Calculated properties

[r²SCAN] trigonal Bi4GeTe7 (P-3m1, No. 164): calculated band gap = 0.62 eV; vs experiment: band gap 0.22 eV (0 K, intrinsic conductivity against temperature)
[HSE06@PBE] monoclinic As2O7Zn2 (C2/m, No. 12): calculated band gap = 3.56 eV